{"formula": "ThRu3Si2", "sg": "P6/mmm", "case": "+2% biaxial strain in the (11-20) plane", "xc": "GGA-PBEsol", "volume per atom [A^3/atom]": 16.5}
{"formula": "monoclinic LaO6SbTi2", "sg": "Cm, monoclinic", "case": "under 4 GPa", "xc": "SevenNet-l3i5 (machine-learned potential)", "volume per atom [A^3/atom]": 12.4}
{"formula": "trigonal ordered Sn0.25Si0.75C", "sg": "P3m1, trigonal", "xc": "LAK", "volume per atom [A^3/atom]": 11.9}
{"formula": "zinc-blende SiGe", "sg": "F-43m", "case": "-0.8% biaxial strain in the (001) plane", "xc": "Tersoff (force field)", "volume per atom [A^3/atom]": 21.1}
{"formula": "tetragonal AgGe2In2", "sg": "I41/amd, tetragonal", "xc": "GGA-PBE", "volume per atom [A^3/atom]": 23.9}
{"formula": "rhombohedral BiFeO3 (bismuth ferrite)", "sg": "R3c, rhombohedral", "case": "nonmagnetic calculation", "xc": "GGA-PBEsol", "volume per atom [A^3/atom]": 10.8, "observed": "BiFeO3 (R3c): volume = 12.36 Å³/atom (296 K, diffraction)"}
{"formula": "Al6P2AsSb3", "sg": "Pmm2", "xc": "PBE+D4", "volume per atom [A^3/atom]": 24.9}
{"formula": "zincblende indium phosphide", "case": "-2% biaxial strain parallel to (001)", "xc": "DFT-LDA", "volume per atom [A^3/atom]": 24.4, "observed": "unstrained InP (F-43m): volume = 25.03 Å³/atom (diffraction)"}
{"formula": "trigonal Cd4SSe2Te", "sg": "P3m1, trigonal", "xc": "r2SCAN meta-GGA", "volume per atom [A^3/atom]": 29.6}
{"formula": "rhombohedral C3Ta4", "sg": "R3m, rhombohedral", "xc": "GGA-PBEsol", "volume per atom [A^3/atom]": 12.1}
{"formula": "Tl2Te5", "sg": "I4/m", "case": "+1.6% biaxial strain in the (110) plane", "xc": "GGA-PBE", "volume per atom [A^3/atom]": 38.7}
{"formula": "monoclinic ordered SnS0.75Se1.25", "sg": "Cm, monoclinic", "case": "ordered, space group Cm, 54% unlike pairs", "xc": "PBE+D3(BJ)", "volume per atom [A^3/atom]": 24.5}
{"formula": "rhombohedral MoSeTe", "sg": "R3m, rhombohedral", "xc": "PBE+D3(BJ)", "volume per atom [A^3/atom]": 21.8}
{"formula": "monoclinic Al2BaGa2", "sg": "C2/m, monoclinic", "xc": "GGA-PBE", "volume per atom [A^3/atom]": 23.5}
{"formula": "monoclinic Ta2O5 (tantalum pentoxide)", "sg": "P21/m, monoclinic", "xc": "PBE+D3(BJ)", "volume per atom [A^3/atom]": 12.6, "observed": "Ta2O5 (Pmmm): volume = 12.73 Å³/atom (diffraction)"}
{"formula": "hexagonal vanadium diboride", "case": "-3% biaxial strain parallel to (0001)", "xc": "GGA-PBEsol", "volume per atom [A^3/atom]": 7.3, "observed": "unstrained VB2 (P6/mmm): volume = 7.93 Å³/atom (295 K, diffraction)"}
{"formula": "rhombohedral CsGa7", "sg": "R-3m, rhombohedral", "case": "+2% [0001] uniaxial strain", "xc": "GGA-PBEsol", "volume per atom [A^3/atom]": 22.9, "observed": "unstrained CsGa7 (R-3m): volume = 22.97 Å³/atom (diffraction)"}
{"formula": "rhombohedral Co3GeMoSi3", "sg": "R3, rhombohedral", "case": "under 6 GPa", "xc": "GGA-PBEsol", "volume per atom [A^3/atom]": 11.7}
{"formula": "Zr4FeP", "sg": "P4/mcc", "xc": "GGA-PBE", "volume per atom [A^3/atom]": 18.7}
{"formula": "trigonal Ta2N (ditantalum nitride)", "sg": "P-31m, trigonal", "xc": "MACE-MPA-0 (machine-learned potential)", "volume per atom [A^3/atom]": 13.6}
{"formula": "GeHfO4", "sg": "Cmmm", "xc": "SevenNet-l3i5 (machine-learned potential)", "volume per atom [A^3/atom]": 11.2, "observed": "GeHfO4 (I41/a): volume = 10.34 Å³/atom (diffraction)"}
{"formula": "zincblende cadmium sulfide", "sg": "F-43m, cubic", "case": "under 4 GPa", "xc": "GGA-PBE", "volume per atom [A^3/atom]": 24.8, "observed": "CdS (F-43m) at ambient pressure: volume = 24.81 Å³/atom (diffraction)"}
{"formula": "cubic As (arsenic)", "sg": "Pm-3m, cubic", "xc": "DFT-LDA", "volume per atom [A^3/atom]": 19.2, "observed": "As (R-3m): volume = 21.52 Å³/atom (299 K, diffraction)"}
{"formula": "LiNbO3-type zinc metastannate", "case": "-2% [11-20] uniaxial strain", "xc": "rigid-ion Morse (force field)", "volume per atom [A^3/atom]": 10.9}